DFT results

Al2 In1 N4 Y1 (Pmmm) by r²SCAN => volume 11.4 Å³ per atom
Ge1 O2 (001) (P4$_{3}$2$_{1}$2), thickness t = 5.5 Å by GGA-PBE => surface energy 1.43 J/m²
Al3 As2 P1 (100) (I$\bar{4}$m2), thickness t = 7.9 Å by DFT-LDA => mean distance to the nearest neighbour 2.377 Å, distance between the film's outermost nuclei 6.441 Å, shortest distance between two atoms 2.325 Å
In2GaAlO6 (R3), neutral In vacancy (site 2 of 2), 40-atom cell by GGA-PBE => net spin moment of the cell 2.999 μB, largest spin moment on one atom 0.371 μB
C2 W1 Zr1, (11$\bar{2}$0)-cut slab, roughly 9 angstroms thick, using the ordered phase's crystallographic axes by GGA-PBE => density of states within about 0.2 eV of the Fermi level 0.531 states/eV per atom
Mo2 S1 Te3 (P3m1), antimony-on-tellurium substitution (SbTe) (site 3 of 3), dopant: Sb, 8.33% by DFT-LDA => computed gap between filled and empty levels 0.000 eV
β-Si$_{3}$N$_{4}$ (P6$_{3}$/m) by DFT-LDA => computed widest gap near the Fermi level 3.947 eV, computed gap between filled and empty levels 3.947 eV [experimental value: Si3N4 (amorphous): band gap 5.0 eV (298 K)]
Sb4SeTe5 (P2/m), sheet, 1 layer by PBE+D3(BJ) => electron affinity 4.25 eV
S1 Se1 W1 (P$\bar{6}$m2), molybdenum-on-tungsten substitution (MoW) (next to 6 Se), substituted fraction x = 1/12 by PET-OMat-S+D3(BJ) (machine-learned potential) => substitution energy -0.38 eV
Cl2 I1 Na3 (11$\bar{2}$0) (P$\bar{3}$m1), thickness t = 8.5 Å by vdW-DF2 => computed smallest direct gap 3.208 eV
Mg1 Se2 Zn1 (11$\bar{2}$0) (R3m), thickness t = 6.1 Å by GLLB-SC => computed band gap 4.16 eV
Sc2S3 (C2/m), (010) surface, 5.5 Å film by vdW-DF-cx => ionization potential 5.10 eV
Fe6 Mn1 (001) (C2/m), thickness t = 11.3 Å by MEAM (force field) => surface energy 2.30 J/m²
Mg1 N2 Sn1 (P3m1) by PET-OMat-S+D3(BJ) (machine-learned potential) => volume 14.1 Å³ per atom
zinc-blende BP (110) (F$\bar{4}$3m), thickness t = 11.3 Å by HSE => ionization potential 6.03 eV
C2 Ge1 Ti1 (P6$_{3}$mc) by DFT-LDA => lattice constant a 3.238 Å, lattice constant c 10.78 Å
In4 S1 Se1 Te2 (Pm) by PBE+D3(BJ) => computed smallest direct gap 0.302 eV
Cl2 Cs3 I2 K1 (I4/mmm) by PET-OMAD-S (machine-learned potential) => elastic Debye temperature 119.7 K
HfZrO4 (Pmmn), (010) surface, 5.4 Å film by GGA-PBEsol (remark: doubtful: it includes the strain energy of another functional's geometry) => surface energy 1.86 J/m²
ilmenite-type LiNbO$_{3}$ (R$\bar{3}$) by MACE-MPA-0 (machine-learned potential) => volume 11.7 Å³ per atom [experimental value: volume 11.26 Å³/atom (diffraction)]
Mn1 Te2 Zn1 (R3m), neutral tellurium vacancy (VTe) (next to 3 Mn and 1 Zn), supercell size: 28 atoms by HSEsol (remark: not the ground state) => largest spin moment on one atom 4.534 μB
1T-HfSe$_{2}$ (P$\bar{3}$m1), 2D sheet, 3L by r2SCAN+rVV10 => ionization potential 5.79 eV
2H-CdI$_{2}$ (P$\bar{3}$m1), 2D sheet, 2L by PBE+D3(BJ) => electron affinity 3.90 eV
Ge1 Si1 (001) (C2/m), d$_{slab}$ = 6.7 Å, hydrogen termination by HSE06@PBE => computed smallest direct gap 2.300 eV